Ba2 K1 Nb2 O12 Pb1 Ti2 (space group #115) by r²SCAN => atomic volume 12.9 Å3/atom
Ge1 In1 Te2 (space group #14) by r2SCAN+rVV10 => atomic volume 33.6 Å3/atom
Bi1 Li1 S4 Sn1 (space group #126) by r2SCAN+rVV10 => atomic volume 24.1 Å3/atom
Ag1 Cl2 Li1 (space group #227) by r2SCAN+rVV10 => atomic volume 18.8 Å3/atom
Ba1 O24 Sn3 Sr4 Ti8 (space group #25) by SCAN => atomic volume 13.1 Å3/atom
InAsSe3 (space group C2/m) by r2SCAN+rVV10 => atomic volume 24.9 Å3/atom
B4 Os1 Re1 (space group #187) by r²SCAN => atomic volume 9.0 Å3/atom
Bi1 Ni1 O3 (space group #62) by r²SCAN => atomic volume 12.2 Å3/atom
BiAsO4 (space group I41/a) by r2SCAN+rVV10 => atomic volume 12.6 Å3/atom [measured: volume 12.58 Å³/atom (diffraction)]
Bi3 Ga8 Sb5 (space group #81) by r2SCAN+rVV10 => atomic volume 29.6 Å3/atom
Cu3 H3 Pd4 (space group #146) by r2SCAN+rVV10 => atomic volume 10.2 Å3/atom
Br1 Cd1 (space group #194) by HSE06+D3 => atomic volume 29.8 Å3/atom
Ba1 N4 (space group #59) by r²SCAN => atomic volume 18.6 Å3/atom
Al6 Ni5 O14 (space group #51) by r²SCAN => atomic volume 9.4 Å3/atom
ordered PtSe1.5S0.5 (space group #164) by HSE06+D3 => atomic volume 18.6 Å3/atom
Ga2 Ge2 Li1 (space group #122) by r²SCAN => atomic volume 19.8 Å3/atom
Ga2 O4 Zn1 (space group #148) by r²SCAN => atomic volume 13.1 Å3/atom
B1 Be1 Ni1 Y1 (space group #19) by r²SCAN => atomic volume 12.6 Å3/atom
Cu2 Pd1 Te3 (space group #194) by r²SCAN => atomic volume 21.0 Å3/atom
C1 Re8 W1 (space group #156) by r²SCAN => atomic volume 13.9 Å3/atom
Y2Rh3Cu (space group R-3m) by MS2 => atomic volume 17.1 Å3/atom
CsCuO (space group I41/acd) by r2SCAN+U => atomic volume 24.3 Å3/atom [measured: CsCuO (Ama2): volume 25.60 Å³/atom (diffraction)]
Nb1 O4 Sr2 (space group #139) by r²SCAN => atomic volume 14.6 Å3/atom
TbB3O6 (space group Ibam) by r²SCAN => atomic volume 9.8 Å3/atom [measured: TbB3O6 (C2/c): volume 9.72 Å³/atom (293 K, diffraction)]
B1 Hf3 Si3 Ta2 (space group #193) by r²SCAN => atomic volume 15.7 Å3/atom
2H-Ge0.5Si0.5 by r2SCAN+rVV10 => atomic volume 21.1 Å3/atom
ordered Cd0.25Zn0.75Se (space group #4) by r2SCAN+rVV10 => atomic volume 23.8 Å3/atom
Ba1 Ce1 N2 (space group #194) by r²SCAN => atomic volume 18.4 Å3/atom
Ag1 Br1 Cl2 Tl2 (space group #65) by r²SCAN => atomic volume 29.1 Å3/atom
Cd1 Cu2 Se4 Ti1 (space group #31) by HSEsol => atomic volume 22.8 Å3/atom
Cd5 Hg1 O6 (space group #12) by HSE => atomic volume 13.2 Å3/atom
Mg6 Na3 O24 P6 Sc1 (space group #167) by r²SCAN => atomic volume 10.2 Å3/atom